Au$_{2}$Hf$_{3}$ (No. 139) was studied in hybrid DFT (HSE06), where its formation enthalpy equals -0.4 eV/atom.
NiHfSi$_{2}$ (No. 31) was studied in AM05, where its formation enthalpy equals -0.7 eV/atom.
Within PET-OMat-S (machine-learned potential), Cs$_{4}$PI (No. 166) is found to have a formation enthalpy of -0.7 eV/atom.
Y$_{3}$S$_{2}$ (No. 166) was studied in PET-OMat-S (machine-learned potential), where its formation enthalpy equals -1.6 eV/atom.
VNb5N3 (Cm) was studied in r2SCAN+SOC, where its formation enthalpy equals -1.0 eV/atom.
Within DFT (r2SCAN), Cd6Se4TeS (Cm) is found to have a formation enthalpy of -0.7 eV/atom.
chalcopyrite CdSiSb$_{2}$ was studied in PET-OMAD-S (machine-learned potential), where its formation enthalpy equals 0.1 eV/atom.
NbW (No. 227) was studied in RPA@r2SCAN, where its formation enthalpy equals -0.1 eV/atom.
AlZnBaSi$_{2}$ (No. 119) was studied in DFT (PBEsol), where its formation enthalpy equals -0.3 eV/atom.
ScZrTi2Sb2 (I4mm) was studied in DFT (LDA), where its formation enthalpy equals -0.8 eV/atom.
Within hybrid DFT (HSE06), MnTe (No. 194) (remark: not the ground state; doubtful: it includes the strain energy of another functional's geometry) is found to have a formation enthalpy of -0.3 eV/atom. In the lab, it shows a formation enthalpy of -109 kJ/mol, or -0.563 eV per atom (at 298 K, from electromotive forces at 300–450 K).
Within WC, AgMg$_{2}$BaSi (No. 107) is found to have a formation enthalpy of -0.4 eV/atom.
Within hybrid DFT (HSE06), MoSiN$_{2}$ (No. 156) (remark: doubtful: it includes the strain energy of another functional's geometry) is found to have a formation enthalpy of -0.6 eV/atom.
Rb$_{2}$S (No. 136) was studied in DFT (PBEsol), where its formation enthalpy equals -0.9 eV/atom. Measurements on Rb2S (Fm-3m) find a formation enthalpy of -83.2 kcal/mol (298 K).
Within MACE-MPA-0 (machine-learned potential), CdZr3N4 (I4/mmm) is found to have a formation enthalpy of -1.2 eV/atom.
Within SevenNet-0 (machine-learned potential), Zn$_{5}$S$_{2}$SeTe$_{2}$ (No. 8) is found to have a formation enthalpy of -0.6 eV/atom.
Ga$_{2}$IClBr$_{4}$ (No. 1) was studied in rev-vdW-DF2, where its formation enthalpy equals -1.0 eV/atom.
AlYSe$_{3}$ (No. 156) was studied in MACE-MPA-0+D3(BJ) (machine-learned potential), where its formation enthalpy equals -1.3 eV/atom.
Within MACE-MPA-0 (machine-learned potential), half-Heusler RhScTe is found to have a formation enthalpy of -1.1 eV/atom.
Rh$_{2}$Ba$_{2}$Si$_{3}$Ge$_{3}$ (No. 5) was studied in MACE-MPA-0 (machine-learned potential), where its formation enthalpy equals -0.5 eV/atom.
Within MACE-MPA-0 (machine-learned potential), AlCuPtTi (No. 216) is found to have a formation enthalpy of -0.7 eV/atom.
NbGaO$_{4}$ (No. 216) was studied in DFT (PBEsol), where its formation enthalpy equals -2.3 eV/atom.
Within hybrid DFT (HSE06), RbCsI2Se6 (Pm) (remark: doubtful) is found to have a formation enthalpy of -0.4 eV/atom.
Bi$_{2}$Pb$_{3}$Te$_{6}$ (No. 166) was studied in SCAN+rVV10, where its formation enthalpy equals -0.3 eV/atom.
Within PET-OMAD-S (machine-learned potential), Al$_{4}$GaAs$_{4}$Sb (No. 44) is found to have a formation enthalpy of -0.3 eV/atom.
Within DFT (PBEsol), CdCa$_{2}$TeO$_{6}$ (No. 146) is found to have a formation enthalpy of -2.0 eV/atom.
V4GaAlN2 (P-6m2) was studied in r2SCAN+SOC, where its formation enthalpy equals -0.9 eV/atom.
Within DFT (PBEsol), Ga$_{5}$N$_{2}$P$_{2}$As (No. 160) is found to have a formation enthalpy of -0.2 eV/atom.
Within DFT (r2SCAN), SrMoO4 (C2/c) is found to have a formation enthalpy of -2.7 eV/atom. In experiments on SrMoO4 (I41/a), the formation enthalpy is -369.8 kcal/mol (298 K).
GeTiO$_{4}$ (No. 14) was studied in DFT (r2SCAN), where its formation enthalpy equals -2.5 eV/atom.
Within r2SCAN+D3(BJ), MgSnCl6 (R-3) is found to have a formation enthalpy of -1.5 eV/atom.
Sr$_{4}$RaBaS$_{6}$ (No. 12) was studied in PET-MAD-S 1.6 (machine-learned potential), where its formation enthalpy equals -2.5 eV/atom.